* Cs2SnCl4I2 (I4/mmm): DFT (PBEsol) c13 9.02 GPa, c33 12.01 GPa, c44 6.34 GPa, median photon energy of the optical transitions 7.167 eV, Voigt-Reuss-Hill Poisson ratio ν_VRH 0.295, isotropic aggregate VP 2.106 km/s
* SiO2 (P212121): DFT (r2SCAN) mean atomic volume 14 Å³ per atom; vs experimental value: SiO2 (P3221): volume = 12.56 Å³/atom (298 K, diffraction)
* C12H12Br2Cl2AuN2 (P-1), uniaxial strain ∥ [100]: +1.2%: HSE06+D3(BJ) electronic DOS in a window of about ±0.4 eV centered on the Fermi energy 0.091 states/eV per atom
* Sr2MnGe2OS6 (P-421m), spins alternating (100) planes: LDA+U (remark: doubtful: it includes the strain energy of another functional's geometry) energy referenced to the solution from a ferromagnetic initial guess -10.57 meV per Mn atom
* HgZn4S2Te3 (Cm), (001)-plane biaxial strain: -1.5%: hybrid DFT (HSE06) theoretical band gap 1.5 eV
* LaInZnTeSe2 (Pm): SOGGA (remark: doubtful: it includes the strain energy of another functional's geometry) enthalpy of formation -0.9 eV/atom
* IrMn (P4/mmm), +1.5% (001) biaxial strain, out-of-plane dimension fixed: DFT (PBEsol) (remark: doubtful) magnetocrystalline anisotropy K per atom (K > 0 for an easy axis) 0.451 meV per atom, MAE per unit volume (positive for easy-axis anisotropy) 5.536 MJ/m³
* C5H5BO4 (P21/c): r2SCAN+D3(BJ)-ATM (remark: doubtful) effective mass of electrons 5.99 m_e
* TiCuAgF8 (P3m1), at 12 GPa: DFT (r2SCAN) spin polarisation near the Fermi level -51.12 %
* Ta8Nb2MoW (I4/mmm): DFT (r2SCAN) electronic DOS in a window of about ±0.4 eV centered on the Fermi energy 1.105 states/eV per atom
* BeCu2SiTeSe3 (Pm): PET-OMat-S (machine-learned potential) enthalpy of formation -0.2 eV/atom
* SiP (P63mc): OFR2 (remark: doubtful: it includes the strain energy of another functional's geometry) energy relative to the Cmc21 phase 216.1 meV per atom
* MgY2GaO (P4/mmm): DFT (PBEsol) electronic DOS in a window of about ±0.2 eV centered on the Fermi energy 0.632 states/eV per atom, isotropic shear modulus μ (Hill approximation) 52.42 GPa, Young's modulus (Voigt–Reuss–Hill average) 130.7 GPa, c11 188.0 GPa, c12 26.38 GPa, c13 58.98 GPa
* Fe7Ga3 (C2/m): r2SCAN+rVV10 mean atomic volume 12 Å³ per atom
* Be2SnSiP4 (I-4): DFT (r2SCAN) effective mass of electrons 0.33 m_e
* BaMg2LaFe (P4/mmm), (001)-plane biaxial strain: -2%: TM mean atomic volume 27 Å³ per atom
* Ti2GaN (P63/mmc), +0.8% uniaxial strain along [1-100]: r2SCAN+SOC electronic DOS in a window of about ±0.2 eV centered on the Fermi energy 0.405 states/eV per atom
* MgMn4Se2Te3 (I-4m2), ferromagnetic configuration: B1WC theoretical band gap 1.6 eV
* Hg2ZnSb2 (P3m1), (0001)-plane biaxial strain: +0.5%: DFT (r2SCAN) electronic DOS in a window of about ±0.2 eV centered on the Fermi energy 0.393 states/eV per atom, strain-induced change in total energy 0.280 meV per atom, direction-averaged in-plane stress σip (positive for tension) 0.405 GPa
* bunsenite (NiO), +1.6% (001) biaxial strain, out-of-plane dimension fixed: DFT (r2SCAN) (remark: not the ground state) theoretical band gap 0.8 eV; vs experimental value: unstrained NiO (rock-salt, Fm-3m): band gap = 4.0 eV (approximate, gap for the d states)
* Sc5Pt4In (P4/mmm): PET-OMat-S (machine-learned potential) min. optical phonon freq. at Γ (imag. as negative) 38.71 cm^-1
* Ba7Ga3O2 (Cmmm): DFT (PBEsol) enthalpy of formation -1.0 eV/atom
* InF3 (R-3c), (0001)-plane biaxial strain: -0.75%: optB88-vdW strain-induced change in total energy 0.225 meV per atom, direction-averaged in-plane stress σip (positive for tension) -0.410 GPa
* Ga4NAs3 (Cm), at 10 GPa: DFT (r2SCAN) electronic DOS in a window of about ±0.2 eV centered on the Fermi energy 0.023 states/eV per atom
* NaInGeS4 (I-4): WC mean atomic volume 26 Å³ per atom
* HfPtGe (Pnma), (010)-plane biaxial strain: +1%: DFT (r2SCAN) lattice constant a 6.702 Å, unit-cell edge length b 3.923 Å, lattice parameter c 7.739 Å, ρ_calc 14.56 g cm⁻³, mean nearest-neighbour (NN) spacing 2.601 Å, smallest first-neighbour distance of hafnium 2.757 Å; vs experimental value: HfPtGe (Pnma): a = 6.607, b = 3.954, c = 7.625 Å (powder XRD, on the paper's own axes)
* Mo2RhPt (Cmmm), shear strain of +6.75% between the [100] and [010] directions: DFT (PBEsol) electronic DOS in a window of about ±0.2 eV centered on the Fermi energy 0.766 states/eV per atom, Fermi-surface average of vF 4.451 10⁵ m/s, strain-induced change in total energy 42.64 meV per atom, shear stress 13.84 GPa
* Co2Ga2Se5 (P-3m1), in the Mn2Ga2Se5 lattice: hybrid DFT (HSE06) (remark: doubtful) spin polarisation near the Fermi level 100 %
* TiSe2 (C2/m): hybrid DFT (HSE06) theoretical smallest direct gap 0.894 eV; vs experimental value: TiSe2 (P-3c1): band gap = 0.11 eV (film, 2 layers, 10 K, ARPES)
* MnPd5As (P4/mmm), ↑↑ spin arrangement: rev-vdW-DF2 electronic DOS in a window of about ±0.4 eV centered on the Fermi energy 0.349 states/eV per atom, spin polarisation near the Fermi level 34.10 %, maximum site-projected spin moment 3.932 μ_B
* Ga2SbAs (Cm): DFT (r2SCAN) theoretical band gap 0.0 eV; vs experimental value: GaAs0.5Sb0.5 (alloy, F-43m): band gap = 0.81 eV
* YMgAsO (P4/nmm): DFT (r2SCAN) effective mass of electrons 1.04 m_e